First-principles data

HSE06 hybrid DFT predicts that SnPb3 (No. 115) has a theoretical band gap of 0.00 eV.

r2SCAN+D4 gives Ba2H3Br (No. 164) a theoretical band gap of 2.64 eV.

r2SCAN meta-GGA gives CaTlSbBr2Cl4 (C2) (+3% uniaxial strain along [001]) a theoretical band gap of 3.21 eV.

r2SCAN meta-GGA predicts that Ca2Cu2In (Immm) (on the lattice of Ba2Cu2In) has a theoretical band gap of 0.00 eV.

r2SCAN+rVV10 predicts that ScMoN3 (No. 40) (+4.5% equibiaxial strain in (100)) has a theoretical band gap of 1.23 eV.

HSE06 hybrid DFT gives CaPb2SnTe4 (No. 10) (uniaxial strain ∥ [001]: +2.4%) a theoretical band gap of 0.84 eV.

HSEsol+SOC gives NaGeSb (No. 186) (+2% biaxial strain parallel to (0001), zero out-of-plane strain) a theoretical band gap of 0.21 eV.

vdW-DF-C09 predicts that ZrS2 (R-3m) (at 2 GPa) has a theoretical band gap of 0.17 eV. Experiment gives ZrS2 (1T, P-3m1) at ambient pressure a band gap of 1.7 eV.